Computed values

Crystal; Space group; Case; Theory; Remark; Result; expt.
rhombohedral Al4RhPt3; R3; -; PET-OMat-S (machine-learned potential); -; "elastic constant C44 74.79 GPa; Poisson's ratio (Hill average) 0.321; longitudinal speed of sound in a polycrystal 4.990 km/s; transverse speed of sound in a polycrystal 2.563 km/s; elastic Debye temperature 349.8 K"; -
MgO; Pm-3n; -1% biaxial strain in the (001) plane; GGA-PBE; -; static dielectric constant 5; unstrained MgO (cubic, Fm-3m): static permittivity = 9.6
trigonal ZrSiC2; P3m1; -; PET-OMat-S (machine-learned potential); -; volume 13 Å³/atom; -
L10 PtFe; P4/mmm; at 6 GPa; GGA-PBE; -; "density of states within about 0.4 eV of the Fermi level 1.039 states/eV per atom; largest spin moment on one atom 2.826 μB"; PtFe (P4/mmm): ordered moment = 2.8 μB (for Fe, by neutron diffraction, on a bulk sample)
trigonal AlTi3HfN3; P-3m1; +1.2% uniaxial deformation along [0001]; DFT-LDA; -; mean transverse strain -0.254 %; -
tetragonal AlCoIrW; P4mm; lattice fixed to that of TiIrCoAl; GGA-PBEsol; -; "density of states within about 0.2 eV of the Fermi level 0.949 states/eV per atom; spin polarisation near the Fermi level -14.40 %; largest spin moment on one atom 1.092 μB; Drude plasma energy (mean over directions) 4.058 eV; Drude plasma energy (in the basal plane) 4.675 eV; resistivity times mean free path, ρλ (mean over directions) 9.452 10⁻¹⁶ Ω m²"; -
AgCu5Sb2; Amm2; -2% biaxial strain in the (001) plane; GGA-PBE; -; "lattice constant a 4.123 Å; lattice constant b 5.604 Å; lattice constant c 11.19 Å; density 8.600 g/cm³; mean distance to the nearest neighbour 2.596 Å; shortest distance from Sb to its first shell of neighbours 2.697 Å"; -
tetragonal ordered HfSn0.5Si0.5O4; I-4m2; +2% (100) biaxial strain, out-of-plane dimension fixed; HSE06@PBE; -; computed smallest direct gap 4.676 eV; -
orthorhombic ordered Cd0.25Mg0.25Hg0.5S0.25Te0.75; Amm2; -; PET-OMat-S (machine-learned potential); -; bulk modulus 36 GPa; -
tetragonal Ba4KP3O; I4/mcm; -; SevenNet-0 (machine-learned potential); -; formation energy -1.3 eV/atom; -
trigonal ordered Mo0.5W0.5S2; P-3m1; -; rVV10; doubtful: it includes the strain energy of another functional's geometry; formation energy -0.9 eV/atom; -
cubic perovskite TiEuO3; -; uniaxial ε_[110] = +2%, ε_⊥ = 0; GGA-PBE; -; magnetic moment 1.4 μB/atom; unstrained TiEuO3 (I4/mcm): saturation moment per atom = 1.386 μB (powder, in a saturating field, 1.3 K, saturation magnetisation above 1.4 T)
rutile GeO2; -; +1.6% uniaxial deformation along [100]; WC; -; "hole mass (harmonic mean over directions) 2.659 m_e; energy relative to the unstrained cell 0.906 meV/atom; uniaxial stress, positive in tension 1.963 GPa"; -
TiCo; P-6m2; -; GGA-PBE; -; formation energy 0.0 eV/atom; TiCo (Pm-3m): formation enthalpy = -82.6 kJ/mol, or -0.428 eV/atom (298 K, direct synthesis calorimetry)
cubic TiSiO4; F-43m; lattice fixed to that of SnSiO4; GGA-PBEsol; -; "mean distance to the nearest neighbour 1.700 Å; mean distance from the Ti site to its 4 nearest neighbours 1.851 Å"; -
monoclinic Sn3Ge4SeTe6; Cm; -3% (001) biaxial strain, out-of-plane dimension fixed; GGA-PBEsol; -; computed band gap 0.0 eV; -